First-principles data

* anti-Ruddlesden-Popper Ca$_4$Sb$_2$O in I4/mmm, No. 139, (001)-plane biaxial strain: -1%: PET-OMat-S (machine-learned potential) atomic volume 26 Å3/atom; vs measured: unstrained Ca4Sb2O (I4/mmm): volume = 25.53 Å³/atom (diffraction)
* LiFe$_6$SnGe$_3$ in R3m, No. 160: GGA-PBEsol density of states within about 0.4 eV of the Fermi energy 0.796 states/eV per atom, largest local spin magnetic moment μ$_{spin}$ 1.720 μB
* ZrMoN$_2$ in P-3m1, No. 164, (11-20)-plane biaxial strain: +1.5%: GGA-PBE atomic volume 11 Å3/atom
* C14 Be$_2$V: PW91 (remark: doubtful) density of states within about 0.4 eV of the Fermi energy 0.694 states/eV per atom
* Ta3VC4 in Pmmm: GGA-PBEsol atomic volume 10 Å3/atom
* Pd2Ni6Ge7Si in Pm, +1% biaxial strain in the (001) plane: r2SCAN meta-GGA density of states within about 0.4 eV of the Fermi energy 0.289 states/eV per atom, E$_{strained}$ − E$_{unstrained}$ 1.815 meV atom⁻¹, mean in-plane stress σ$_∥$ (positive = tensile) 2.290 GPa
* Si$_3$Sn in P-4m2, No. 115, (001)-plane biaxial strain: -0.8%: DFT-LDA (remark: without LO-TO splitting) highest Γ-point phonon frequency 465 cm-1
* silicon dioxide (SiO$_2$) in I4$_1$/amd, No. 141: DFT-LDA (remark: doubtful: it includes the strain energy of another functional's geometry) structural energy difference relative to the P6222 form -15.02 meV atom⁻¹